wurtzite BeO by DFT-PBE → aggregate shear modulus 154 GPa, polycrystalline Young's modulus E 371 GPa, Poisson's ratio (polycrystalline average) 0.205, C11 428 GPa, C12 117 GPa, C13 83.2 GPa [measured: shear modulus = 167 GPa (wurtzite), Young's modulus = 345 GPa (sintered ceramic), Poisson's ratio = 0.25 (ceramic, typical value), C11 = 470 GPa (bromellite), C12 = 126.5 GPa (wurtzite, 298 K, ultrasonic), C13 = 82 GPa (from X-ray data)]
rhombohedral Bi2Te3, at the r2SCAN+rVV10 geometry by r2SCAN0 → computed smallest direct gap 1.55 eV [measured: smallest direct gap = 0.18 eV]
La3Te4 (space group I-43d) by PBE+D3 → mean atomic volume 31 A^3/atom [measured: volume = 31.88 Å³/atom (diffraction)]
CsTmZnTe3 (space group Cmcm, no. 63) by B3LYP (remark: 4f levels left out) → computed band gap E_g 2.6 eV
calcite CaCO3 by optB88-vdW, Reuss's bound, as under hydrostatic pressure → compression modulus 78 GPa [measured: bulk modulus = 73.5 GPa]
EuB6 (space group Pm-3m, no. 221) by r2SCAN+rVV10 → mean atomic volume 10 A^3/atom [measured: volume = 10.51 Å³/atom (diffraction)]
antiferroelectric KCN by optB86b-vdW → lattice constant a 4.142 Å, length of lattice vector b 6.043 Å, c 5.300 Å [measured: a = 4.192 Å (5 K, neutron powder diffraction, on the paper's own axes)]
ThCr2Si2-type LaPd2As2 by PBE0 → T_D 287 K [measured: Debye temperature = 261 K (calorimetric, low-temperature specific heat)]
MoF5 (space group C2/m, no. 12) by r2SCAN+D3 (remark: D3 may have made this false) → mean atomic volume 14 A^3/atom [measured: volume = 14.65 Å³/atom (diffraction)]
monoclinic Sr2CaWO6 by DFT-PBEsol → mean atomic volume 14 A^3/atom [measured: volume = 13.84 Å³/atom (293 K, diffraction)]
CeB4 (space group P4/mbm, no. 127) by LAK → lattice constant a 7.235 Å, c 4.117 Å [measured: a = 7.203, c = 4.101 Å (diffraction)]
aragonite-type SrCO3 by PET-OMATPES (a learned potential that was trained on r2SCAN), at its own relaxed structure and not DFT's → ΔH_f -2.4 eV atom⁻¹ [measured: formation enthalpy = -279.2 kcal/mol (crystalline)]